Crystal	Symmetry	System	lab value	Theory	Remark	Result
cubic RuZrBa<sub>2</sub>O<sub>6</sub>	Fm-3m	under biaxial strain of -3% in the (001) plane, other dimensions fixed	-	SevenNet-0 (machine-learned potential)	-	ΔE vs. the undeformed cell 32.60 meV atom⁻¹; mean in-plane stress σ<sub>∥</sub> (positive = tensile) -13.26 GPa
CoPd3Ni2	Amm2	+1% biaxial strain in the (001) plane	-	PBEsol	-	total magnetic moment per atom 0.74 Bohr magnetons per atom
MnP-type NiSi	Pnma	-0.5% biaxial strain in the (001) plane	unstrained NiSi (Pnma): volume 12.10 Å³/atom (diffraction)	r2SCAN	-	atomic volume 11.8 Å³/atom
orthorhombic VNiTl<sub>2</sub>O<sub>4</sub>	Imma	-	-	PBE+U	-	enthalpy of formation -1.24 eV atom⁻¹
trigonal CrTi<sub>2</sub>N<sub>3</sub>	P-3m1	applied [1-100]–[0001] shear of +2.25%	-	r2SCAN	-	average nearest-neighbour interatomic distance 2.086 Å; shortest center-to-vertex distance in the Ti coordination polyhedron 2.097 Å; maximum distance from Ti to its first-shell neighbors 2.165 Å
orthorhombic Ni<sub>2</sub>FeMn	Pmmm	+2% isotropic strain within the (100) plane	-	PBEsol	-	total magnetic moment per atom 1.88 Bohr magnetons per atom
rhombohedral AlGaAsSb	R3m	+1.6% isotropic strain within the (0001) plane	-	GW (G₀W₀@PBE)	-	calculated band gap 0.81 eV
trigonal CdGeNBi	P3m1	-	-	PBE	without LO-TO splitting	maximum zone-center phonon frequency (no LO-TO splitting) 593 cm^-1
monoclinic ZnMnS<sub>2</sub>	Cm	+0.75% isotropic strain within the (001) plane	-	PBEsol	doubtful	hole effective mass (harmonic mean over directions) 1.313 mₑ
cubic BiMg<sub>3</sub>	Pm-3m	-	-	PET-OMAD-S (machine-learned potential)	-	longitudinal wave velocity of the polycrystalline aggregate 3.548 km s⁻¹; S-wave velocity of the polycrystalline material 1.665 km s⁻¹; Debye temperature (elastic) 194.0 K
LuTbCr4	F-43m	-	-	PBEsol	-	total magnetic moment per atom 1.14 Bohr magnetons per atom
rhombohedral hafnium zirconate (HfZrO<sub>4</sub>)	R-3m	under an applied pressure of 6 GPa	-	PBEsol	-	ΔV/V<sub>0</sub> -2.171 %
HfS2	-	sheet	-	PBE+D3(BJ)	-	conduction band minimum below the vacuum level 5.13 eV
rhombohedral Li<sub>2</sub>GeMoO<sub>6</sub>	R-3	applied [11-20]–[1-100] shear of +1.5%	-	PBEsol	-	minimum optical phonon frequency ω<sub>min</sub> at the Γ point (imaginary modes negative) 110.0 cm^-1; ε<sub>∞</sub> (isotropic average) 6.181; n<sub>∞</sub> (orientational average) 2.486
Ta2NbN3	P-6m2	-	-	PET-OMat-S (machine-learned potential)	-	atomic volume 11.0 Å³/atom
cubic PbHfO3	Pm-3m	-	PbHfO3 (orthorhombic perovskite, Pbam): bulk modulus 142 GPa	PBE	-	bulk modulus B 166 GPa